Computed values

| crystal | symmetry | method | result | observed |
|---|---|---|---|---|
| Pd4AuSe | C2/c | r2SCAN | Pd 4d projected DOS at the Fermi level (states/eV per Pd atom) 0.49; Au 5d projected DOS at the Fermi level (states/eV per Au atom) 0.16; Se 4p projected DOS at the Fermi level (states/eV per Se atom) 0.63 | - |
| Y4Si2O7S3 | I41/amd | r2SCAN | atomic volume 14.5 Å³/atom | volume 14.46 Å³/atom (100 K, diffraction) |